When AlSnSeS (space group Ima2) is calculated with MACE-MPA-0 (machine-learned potential), the Hill-averaged shear modulus GH is 19.86 GPa, the E_Hill is 50.11 GPa, the highest Γ-point phonon frequency of the simulation cell is 437.7 cm^-1, the enthalpy of mixing ΔH_mix from the I4/mcm end members AlSnS2 and AlSnSe2 is -0.387 meV atom⁻¹, the VRH Poisson's ratio is 0.262 and the polycrystalline longitudinal sound velocity is 3.812 km s⁻¹. We ran HSE06+D3(BJ) on 1T-TaSe2 (space group P-3m1) (+1% uniaxial strain along [1-100]) (remark: without LO-TO splitting) and found that its highest optical phonon frequency at Γ is 287 cm^-1. We ran PBEsol on rhombohedral perovskite BiAlO3 (remark: without LO-TO splitting) and found that its highest optical phonon frequency at Γ is 718 cm^-1. When zinc-blende CdS (space group F-43m, #216) (strained +4.5% in shear between [110] and [001]) is calculated with GW (G0W0 from r2SCAN), the calculated minimum direct energy gap is 2.133 eV. As measured, unstrained CdS (zincblende, F-43m) has a band gap of 2.53 eV (0 K, direct). We ran DD-PBE0 on CaAu2SiSTe3 (space group Cm) and found that its calculated bandgap is 1.15 eV. When Rb2Ba2BiSb (space group P-4m2, #115) (with the lattice vectors of K2Ba2BiSb) is calculated with PET-MAD-S 1.6 (machine-learned potential), the min. optical phonon freq. at Γ (imag. as negative) is 26.95 cm^-1. We ran r2SCAN+D3(BJ) on trigonal Se (space group P3121) (-3% biaxial strain in the (0001) plane) and found that its elastic strain energy is 3.652 meV atom⁻¹ and its avg. in-plane stress (+ = tension) is -0.689 GPa. We ran HISS on In2GaAsPSb (space group Cm, #8) (strained +3.38% in shear between [100] and [010]) and found that its calculated bandgap is 0.87 eV. When α-Sn (space group Fd-3m, #227) (biaxially strained by +3% in the (001) plane) is calculated with r2SCAN, the density is 5.400 g/cc, the avg. NN distance rNN is 2.875 Å, the minimum first-shell distance around Sn is 2.875 Å, the maximum distance from Sn to its first-shell neighbors is 2.875 Å and the strain component in the direction normal to (001) is -2.849 %. Measurements on unstrained Sn (diamond, Fd-3m) find a density of 5.765 g/cm³ (293 K). We ran PBEsol+DMFT on BaPbNb2N2O4 (space group I4mm, #107) and found that its maximum dynamically screened moment of a d shell in the paramagnetic state is 0.045 μ_B and its max. d-shell μ_inst is 1.452 μ_B. We ran r2SCAN on tetragonal SiS2 (space group I-42d, #122) (biaxially strained by +1.6% in the (001) plane) (remark: without LO-TO splitting) and found that its highest optical phonon frequency at Γ is 545 cm^-1. In experiments on unstrained SiS2 (bulk chain structure of edge-sharing tetrahedra, Ibam), the highest zone-centre phonon is 630 cm⁻¹ (Raman). When ordered Sn0.2Si0.3Ge0.5 (space group R3m, #160) (strained +0.75% in shear between [0001] and [1-100]) is calculated with GFN1-xTB (tight binding), the elastic strain energy is 0.114 meV atom⁻¹ and the shearing stress is 0.191 GPa. We ran HSE06 on Zr3In3Al2 (space group P-62m, #189) and found that its electronic DOS in a window of about ±0.2 eV centered on the Fermi energy is 0.500 states/eV per atom, its Hill-averaged shear modulus GH is 62.86 GPa, its E_Hill is 155.2 GPa, its elastic stiffness constant C11 is 153.7 GPa, its elastic stiffness constant C12 is 62.45 GPa and its elastic stiffness constant C13 is 69.26 GPa. We ran r2SCAN on MgZnO2 (space group I41/amd) (remark: doubtful: two programs disagree under PBEsol) and found that its c-axis phonon thermal conductivity κph at T = 300 K is 14.86 W/(m·K). When ZrTiZn (space group I4mm) is calculated with r2SCAN+SOC, the enthalpy of formation is -0.17 eV per atom. We ran HSE06 on ordered Si0.5Ge0.5O2 (space group Cc, #9) (biaxially strained by +1.6% in the (001) plane, cell otherwise fixed) and found that its calculated bandgap is 6.59 eV.